First-principles data

TlBaS$_6$I in No. 187; hybrid DFT (HSE06); G$_{VRH}$: 4.22 GPa; polycrystalline Young's modulus (Hill): 11.42 GPa; Voigt-Reuss-Hill Poisson ratio ν$_{VRH}$: 0.354
intermetallic Mg$_3$Ca in No. 221, cell parameters taken from Mg$_3$Y; HSEsol; electronic DOS in a window of about ±0.2 eV centered on the Fermi energy: 0.497 states/eV per atom
ordered Zn$_{0.75}$Cd$_{0.25}$At$_2$ in No. 164; r2SCAN+D3(BJ); atomic volume: 36.0 A^3/atom
CoNiVSi3 in I212121; DFT (r2SCAN); mean separation ⟨d⟩ between nickel and its 8 closest neighbors: 2.342 Å
RhNiCd2 in P4/mmm; MACE-MPA-0 (machine-learned potential) (remark: doubtful: it relaxed to a cell whose proportions differ from the given one's by over 8%); atomic volume: 16.3 A^3/atom
CeZn2GaAl in Imm2; PET-OMat-S (machine-learned potential); G$_{VRH}$: 46.97 GPa; polycrystalline Young's modulus (Hill): 115.5 GPa; Voigt-Reuss-Hill Poisson ratio ν$_{VRH}$: 0.230; polycrystalline longitudinal sound velocity: 4.592 km/s; transverse acoustic velocity v$_T$ in polycrystalline form: 2.721 km/s; elastic-constant Debye temperature T$_D$: 334.8 K
TlGaSSe in C2/m, -3% uniaxial strain along [100]; r2SCAN+rVV10; atomic volume: 25.1 A^3/atom
Mo3W in Pm-3n, on the lattice of Ta3W; BLYP (remark: doubtful); electronic DOS in a window of about ±0.2 eV centered on the Fermi energy: 0.586 states/eV per atom
ordered Bi$_2$Se$_{0.5}$Te$_{2.5}$ in No. 166; DFT (LDA) (remark: doubtful: the gap is so narrow that the bands may be crossed or inverted); computed E$_g$ (direct): 0.093 eV
L12 MnNi3 in Pm-3m; optB88-vdW; electronic DOS in a window of about ±0.2 eV centered on the Fermi energy: 1.091 states/eV per atom; average electron speed at the Fermi level: 2.457 10⁵ m/s; spin polarization around the Fermi energy: 4.85 %; maximum spin magnetic moment on a single atom: 3.166 Bohr magnetons; vs experiment: ordered moment 3.15 μB (for Mn, atomically ordered alloy, approximate value)
RbKIn2PbSn in #44; r2SCAN+rVV10; ΔE$_{mix}$ vs. P4mm Rb$_2$In$_2$PbSn and P4mm K$_2$In$_2$PbSn: 1.778 meV atom⁻¹
SrCa2PbTeSe3 in Pm; r2SCAN50+SOC (remark: doubtful: it includes the strain energy of another functional's geometry); ΔE$_{mix}$ vs. P2/m SrCa$_2$PbTe$_4$ and P2/m SrCa$_2$PbSe$_4$: 24.91 meV atom⁻¹
MgTi2C in R3m; DFT-PBEsol; ρ × λ (directional average): 15.19 10⁻¹⁶ Ω m²; basal-plane ρλ: 12.97 10⁻¹⁶ Ω m²; ρ$_{0λ}$ along c: 23.06 10⁻¹⁶ Ω m²; Voigt-Reuss-Hill Poisson ratio ν$_{VRH}$: 0.343
D022 TaNi3 in I4/mmm, -1.2% biaxial strain in the (100) plane; PET-OMat-S (machine-learned potential); E$_{strained}$ − E$_{unstrained}$: 2.868 meV atom⁻¹; average in-plane stress (tensile positive): -3.181 GPa
BaSiF$_6$ in No. 225, (001) in-plane biaxial strain of +3%; r2SCAN+D3(BJ); atomic volume: 20.6 A^3/atom; vs experiment: unstrained BaSiF6 (R-3m): volume 13.08 Å³/atom (diffraction)
WTiC2 in Amm2; PET-OMat-S (machine-learned potential) (remark: without LO-TO splitting); highest Γ-point phonon frequency: 684 cm^-1
Sr$_2$SH$_2$ in No. 139; DFT-PBEsol; incompressibility: 47 GPa
ordered BeCd$_{0.5}$Zn$_{0.5}$Se$_2$ in No. 156; MACE-MPA-0 (machine-learned potential); elastic stiffness c44: 19.20 GPa; Voigt-Reuss-Hill Poisson ratio ν$_{VRH}$: 0.323; polycrystalline longitudinal sound velocity: 4.463 km/s; transverse acoustic velocity v$_T$ in polycrystalline form: 2.280 km/s; elastic-constant Debye temperature T$_D$: 271.6 K
Cd2HgZnS4 in P3m1; MACE-MPA-0 (machine-learned potential); elastic stiffness c44: 14.06 GPa; Voigt-Reuss-Hill Poisson ratio ν$_{VRH}$: 0.355; polycrystalline longitudinal sound velocity: 3.813 km/s; transverse acoustic velocity v$_T$ in polycrystalline form: 1.809 km/s; elastic-constant Debye temperature T$_D$: 207.4 K
Cu$_2$BeGeTe$_4$ in No. 121; DFT (r2SCAN); atomic volume: 25.7 A^3/atom
intermetallic Ru$_2$Al$_3$ in No. 139, (110) in-plane biaxial strain of -4.5%; DFT-PBEsol (remark: without LO-TO splitting); highest Γ-point phonon frequency: 469 cm^-1
NaBeN in Cmce; DFT-PBEsol; computed band gap: 1.14 eV
InSeO3F in P21/m; HISS; computed E$_g$ (direct): 5.930 eV
ScTl$_2$InCl$_6$ (scandium thallium indium chloride) in No. 146; hybrid DFT (HSE06); computed band gap: 3.99 eV